compound & space group & functional & result & experimental value \\
\hline
tetragonal Rb$_{2}$TeBr$_{6}$ & I4/m & HSE06 & theoretical smallest direct gap 2.85 eV & - \\
KAlF4 & P4/mbm & HSE06 & theoretical smallest direct gap 9.58 eV & - \\
rhombohedral Cs$_{2}$ZrB$_{6}$O$_{12}$ & R-3 & HSE06 & theoretical smallest direct gap 6.97 eV & - \\
tetragonal Ta$_{2}$RuPtSn$_{2}$ & P-4m2 & r²SCAN & theoretical smallest direct gap 1.22 eV & - \\
BiSbCl6 & R3 & HSE06+D3 & theoretical smallest direct gap 4.03 eV; crystallographic density D$_{x}$ 3.60 g/cm^3; formation energy with respect to competing phases 44 meV atom⁻¹ & - \\
orthorhombic CsCu$_{5}$Se$_{3}$ & Pmma & r²SCAN & theoretical smallest direct gap 0.41 eV & band gap = 1.4 eV (optical absorption) \\
Cs3HF2 & I4/mmm & HSE06 & theoretical smallest direct gap 4.01 eV & - \\
β-GeSe2 & P21/c & optB86b-vdW & theoretical smallest direct gap 1.37 eV & band gap = 2.74 eV (at an unstated temperature) \\
monoclinic ZrSeS & P2/m & r2SCAN+rVV10 & theoretical smallest direct gap 1.05 eV & - \\
monoclinic Au$_{2}$Re$_{3}$Se$_{6}$ & C2/c & HSE06 & theoretical smallest direct gap 1.19 eV & - \\
rhombohedral LuAgTe$_{2}$ & R3m & HSE06 & theoretical smallest direct gap 2.39 eV & - \\
zircon-type ScPO$_{4}$ & - & HSE06 & theoretical smallest direct gap 6.99 eV & - \\
orthorhombic AgTaS$_{3}$ & Cmcm & HSE06 & theoretical smallest direct gap 0.81 eV; theoretical band gap with SOC 0.41 eV & - \\
monoclinic YTaON$_{2}$ & Cc & HSE06 & theoretical smallest direct gap 3.36 eV; crystallographic density D$_{x}$ 8.28 g/cm^3 & YTaON2 (alloy, Pnma): band gap = 2.1 eV (diffuse reflectance) \\
rhombohedral NaYMgCl$_{6}$ & R3 & r2SCAN+rVV10 & theoretical smallest direct gap 5.76 eV & - \\
cubic perovskite BaZrO$_{3}$ & - & HSE06 & theoretical smallest direct gap 4.97 eV & smallest direct gap = 4.89 eV (cubic perovskite, UV-visible transmittance) \\